Simulation summary

compound	symmetry	theory	computed band gap [eV]	measured
orthorhombic NbCu3Te2S2	No. 35	HSE06 hybrid DFT	1.65	-
monoclinic GaFe6	No. 12	r2SCAN meta-GGA	0.00	-
tetragonal TiLaTlO4	No. 129	HSE06 hybrid DFT	3.56	-
orthorhombic Sc3BO6	No. 62	DD-RSH-CAM	7.73	-
trigonal TiIn2F6	No. 164	HSE06+D3	4.64	-
tetragonal MnBaAsF	No. 129	HSE06 hybrid DFT	1.86	-
trigonal Mg2CaN2	No. 164	DD-r²SCANH	4.01	band gap 3.2 eV (trigonal P-3m1, powder, 300 K, diffuse reflectance)
tetragonal Ba5OS4	No. 79	HSE06 hybrid DFT	3.22	-
rhombohedral BaZr4As6O24	No. 148	HSE06 hybrid DFT	6.47	-
corundum-type Ta2Mg4O9	-	DD-r²SCANH with spin-orbit coupling	7.28	-
Sc2(TeO3)3	P21/c	an optimally tuned hybrid with spin-orbit coupling	5.44	-
monoclinic Zn3As2O8	No. 14	HSE06 hybrid DFT	4.42	-
monoclinic Cd5Ag5Li2	No. 12	r2SCAN meta-GGA	0.00	-
AgAlTe2	I-42d	DD-RSH-CAM with spin-orbit coupling	2.29	band gap 2.27 eV (chalcopyrite, direct)
tetragonal ZrGeO4	No. 141	DD-r²SCANH with spin-orbit coupling	7.33	-
orthorhombic Sn2MgO3	No. 63	HSE06 hybrid DFT	1.54	-
rhombohedral GaLaTe2	No. 166	HSE06 hybrid DFT	0.88	-
cubic Ti4Fe3CaO12	No. 204	r²SCAN+U	1.55	-
rhombohedral InBiS2	No. 166	HSE06 with spin-orbit coupling	0.27	-
tetragonal Zn3Rh2Ni	No. 123	r2SCAN meta-GGA	0.00	-
SiS	Cmc21	HSE06 with spin-orbit coupling	0.83	-
orthorhombic Sn2MgO5	No. 63	r²SCANh	3.54	-
tetragonal Mo2TaO6	No. 136	HSE06 hybrid DFT	0.90	-
monoclinic Nb3NaO8	No. 14	HSE06 hybrid DFT	4.73	-